Calculated properties

compound & space group & case & functional & remark & result & experimental value \\
\hline
rock-salt TiC & Fm-3m & - & PBEsol & - & elastic constant C44 174.3 GPa; Poisson's ratio (Hill average) 0.213; longitudinal speed of sound in a polycrystal 10.25 km/s; transverse speed of sound in a polycrystal 6.188 km/s; elastic Debye temperature 947.7 K & C44 = 175 GPa (NaCl structure), Poisson's ratio = 0.19 (bulk value), longitudinal speed of sound = 10.12 km/s (ceramic, ultrasonic pulse-echo), transverse speed of sound = 6.1 km/s (ceramic, 96% dense, pulse-echo ultrasonic), Debye temperature = 940 K (from elastic constants, per gram-atom basis, average or preferred value) \\
hexagonal Zn$_{2}$InScO$_{5}$ & P6$_{3}$/mmc & - & SevenNet-l3i5 (machine-learned potential) & - & elastic constant C44 44.47 GPa; Poisson's ratio (Hill average) 0.343; longitudinal speed of sound in a polycrystal 6.204 km/s; transverse speed of sound in a polycrystal 3.034 km/s; elastic Debye temperature 431.4 K & - \\
rhombohedral NiAgCu$_{2}$ & R-3m & - & EAM (force field) & - & elastic constant C44 27.21 GPa; Poisson's ratio (Hill average) 0.382; longitudinal speed of sound in a polycrystal 4.107 km/s; transverse speed of sound in a polycrystal 1.793 km/s; elastic Debye temperature 254.1 K & - \\
rock-salt NbC & Fm-3m & - & PBEsol & - & elastic constant C44 170.7 GPa; Poisson's ratio (Hill average) 0.228; longitudinal speed of sound in a polycrystal 8.753 km/s; transverse speed of sound in a polycrystal 5.195 km/s; elastic Debye temperature 770.1 K & C44 = 150 GPa (rock salt, single crystal), Poisson's ratio = 0.21 (fcc), Debye temperature = 761 K (calorimetric, per gram-atom basis, average or preferred value, low-temperature heat capacity) \\
rock-salt germanium carbide & Fm-3m & - & PBEsol & - & elastic constant C44 134.4 GPa; Poisson's ratio (Hill average) 0.250; longitudinal speed of sound in a polycrystal 6.968 km/s; transverse speed of sound in a polycrystal 4.022 km/s; elastic Debye temperature 612.6 K & - \\
hexagonal MgCd$_{4}$O$_{5}$ & P6$_{3}$mc & - & SevenNet-l3i5 (machine-learned potential) & - & elastic constant C44 20.11 GPa & - \\
KLiMnS2 & I-4m2 & - & PBEsol & not the ground state & elastic constant C44 7.07 GPa; largest spin moment on one atom 4.165 μB; Poisson's ratio (Hill average) 0.291; longitudinal speed of sound in a polycrystal 4.337 km/s; transverse speed of sound in a polycrystal 2.354 km/s; elastic Debye temperature 284.4 K & - \\
wurtzite magnesium selenide & P6$_{3}$mc & - & MACE-MPA-0+D3(BJ) (machine-learned potential) & - & elastic constant C44 15.45 GPa; Poisson's ratio (Hill average) 0.354; longitudinal speed of sound in a polycrystal 4.694 km/s; transverse speed of sound in a polycrystal 2.230 km/s; elastic Debye temperature 251.8 K & - \\
purple plague (AuAl2) & Fm-3m & - & optB88-vdW & - & elastic constant C44 48.18 GPa; Poisson's ratio (Hill average) 0.338; longitudinal speed of sound in a polycrystal 4.524 km/s; transverse speed of sound in a polycrystal 2.239 km/s; elastic Debye temperature 282.9 K & Debye temperature = 297 K (CaF2 type, calorimetric, from 1.4-4.2 K heat capacity, low-temperature calorimetry) \\
tetragonal In$_{2}$AsSb & P-4m2 & - & PET-OMat-S (machine-learned potential) & - & elastic constant C44 28.21 GPa; Poisson's ratio (Hill average) 0.288; Vickers hardness (empirical estimate) 3.183 GPa; longitudinal speed of sound in a polycrystal 3.631 km/s; transverse speed of sound in a polycrystal 1.983 km/s; elastic Debye temperature 205.2 K & - \\
hcp aluminum & - & - & PET-OMAD-S (machine-learned potential) & - & elastic constant C44 9.32 GPa & - \\
trigonal Cd$_{2}$ZnTe$_{3}$ & P3m1 & - & PET-OMAD-S (machine-learned potential) & - & elastic constant C44 15.12 GPa; Poisson's ratio (Hill average) 0.326; longitudinal speed of sound in a polycrystal 3.350 km/s; transverse speed of sound in a polycrystal 1.702 km/s; elastic Debye temperature 178.6 K & - \\
beta-LiPb & Pm-3m & - & r2SCAN & - & elastic constant C44 16.56 GPa; Poisson's ratio (Hill average) 0.329; longitudinal speed of sound in a polycrystal 2.591 km/s; transverse speed of sound in a polycrystal 1.308 km/s; elastic Debye temperature 155.2 K & - \\
rhombohedral Cs$_{4}$AsF & R-3m & - & SevenNet-0 (machine-learned potential) & doubtful: it relaxed to a cell whose proportions differ from the given one's by over 8% & elastic constant C44 19.84 GPa & - \\
hexagonal NbW$_{2}$CN$_{2}$ & P-6m2 & - & PET-OMAD-S (machine-learned potential) & - & elastic constant C44 209.4 GPa; Poisson's ratio (Hill average) 0.255; longitudinal speed of sound in a polycrystal 6.801 km/s; transverse speed of sound in a polycrystal 3.901 km/s; elastic Debye temperature 592.0 K & - \\
wurtzite CdS & P63mc & - & MACE-MPA-0 (machine-learned potential) & - & elastic constant C44 12.79 GPa; Poisson's ratio (Hill average) 0.369; longitudinal speed of sound in a polycrystal 3.940 km/s; transverse speed of sound in a polycrystal 1.798 km/s; elastic Debye temperature 202.8 K & C44 = 15 GPa (hexagonal, class 6mm), Poisson's ratio = 0.38 (hexagonal, 293 K, polycrystal average from single-crystal data), longitudinal speed of sound = 4.5 km/s (300 K), transverse speed of sound = 1.8 km/s (hexagonal, point group 6mm, single crystal, shear mode), Debye temperature = 215 K (wurtzite, calorimetric, low-temperature limit) \\
cubic PtZn$_{2}$ & Fm-3m & - & PBE & - & elastic constant C44 14.62 GPa; Poisson's ratio (Hill average) 0.442; longitudinal speed of sound in a polycrystal 3.457 km/s; transverse speed of sound in a polycrystal 1.112 km/s; elastic Debye temperature 144.4 K & - \\
rhombohedral Mg$_{2}$PCl & R3m & - & SevenNet-l3i5+D3(BJ) (machine-learned potential) & - & elastic constant C44 11.70 GPa & - \\
TaNbN2 & P-6m2 & - & PET-OMAD-S (machine-learned potential) & - & elastic constant C44 184.3 GPa; Poisson's ratio (Hill average) 0.239; longitudinal speed of sound in a polycrystal 6.926 km/s; transverse speed of sound in a polycrystal 4.057 km/s; elastic Debye temperature 608.5 K & - \\
rhombohedral YLaAl$_{2}$O$_{6}$ & R3 & - & MACE-MPA-0 (machine-learned potential) & - & elastic constant C44 41.20 GPa; Poisson's ratio (Hill average) 0.312; longitudinal speed of sound in a polycrystal 6.786 km/s; transverse speed of sound in a polycrystal 3.546 km/s; elastic Debye temperature 515.2 K & - \\
trigonal InAl$_{2}$As$_{3}$ & P3m1 & - & PET-MAD-S 1.6 (machine-learned potential) & - & elastic constant C44 29.93 GPa & - \\
molybdenum & - & - & optB88-vdW & - & elastic constant C44 96.33 GPa; Poisson's ratio (Hill average) 0.311; longitudinal speed of sound in a polycrystal 6.413 km/s; transverse speed of sound in a polycrystal 3.361 km/s; elastic Debye temperature 446.4 K & C44 = 110 GPa (single crystal, 293 K, ultrasonic), Poisson's ratio = 0.293 (bcc, 298 K), longitudinal speed of sound = 6475 m/s (293 K), transverse speed of sound = 3.35 km/s (polycrystal, 295 K), Debye temperature = 450 K (calorimetric, low-temperature limit) \\
tetragonal Pb$_{2}$AlSbO$_{6}$ & P4/mmm & - & MACE-MPA-0 (machine-learned potential) & - & elastic constant C44 99.23 GPa & - \\
rhombohedral In$_{2}$TeS & R-3m & - & MACE-MPA-0 (machine-learned potential) & - & elastic constant C44 19.67 GPa & - \\
BaCd2CTe & P3m1 & - & vdW-DF-C09 & - & elastic constant C44 30.37 GPa; Poisson's ratio (Hill average) 0.299; longitudinal speed of sound in a polycrystal 3.653 km/s; transverse speed of sound in a polycrystal 1.957 km/s; elastic Debye temperature 221.9 K & - \\
hexagonal ZnSc$_{2}$PbO$_{6}$ & P-6m2 & - & SevenNet-l3i5 (machine-learned potential) & - & elastic constant C44 55.30 GPa & - \\
rhombohedral Co$_{2}$AgAl$_{2}$ & R-3m & - & EAM (force field) & doubtful: it relaxed to a cell whose proportions differ from the given one's by over 8% & elastic constant C44 35.28 GPa; Poisson's ratio (Hill average) 0.342; longitudinal speed of sound in a polycrystal 5.148 km/s; transverse speed of sound in a polycrystal 2.521 km/s; elastic Debye temperature 345.7 K & - \\
L12 yttrium trialuminide & Pm-3m & - & PBEsol & - & elastic constant C44 67.42 GPa; Poisson's ratio (Hill average) 0.181; longitudinal speed of sound in a polycrystal 6.701 km/s; transverse speed of sound in a polycrystal 4.181 km/s; elastic Debye temperature 515.7 K & - \\
trigonal SnSi$_{2}$Ge$_{3}$ & P3m1 & - & SevenNet-l3i5 (machine-learned potential) & - & elastic constant C44 25.94 GPa; Poisson's ratio (Hill average) 0.311; Vickers hardness (empirical estimate) 4.314 GPa; longitudinal speed of sound in a polycrystal 4.816 km/s; transverse speed of sound in a polycrystal 2.521 km/s; elastic Debye temperature 290.3 K & - \\
rhombohedral Ru$_{4}$SiGe$_{3}$ & R3 & in the Co$_{4}$SiGe$_{3}$ lattice & SevenNet-l3i5 (machine-learned potential) & - & elastic constant C44 95.46 GPa; Poisson's ratio (Hill average) 0.378; longitudinal speed of sound in a polycrystal 6.774 km/s; transverse speed of sound in a polycrystal 3.003 km/s; elastic Debye temperature 439.8 K & - \\
tetragonal MnFe$_{2}$Co$_{2}$Ni$_{7}$ & P-4m2 & - & MACE-MPA-0 (machine-learned potential) & - & elastic constant C44 132.7 GPa; Poisson's ratio (Hill average) 0.278; longitudinal speed of sound in a polycrystal 6.178 km/s; transverse speed of sound in a polycrystal 3.424 km/s; elastic Debye temperature 506.3 K & - \\
tetragonal NaGaSe$_{2}$ & I4/mcm & - & PET-OMat-S (machine-learned potential) & - & elastic constant C44 9.35 GPa; Poisson's ratio (Hill average) 0.335 & - \\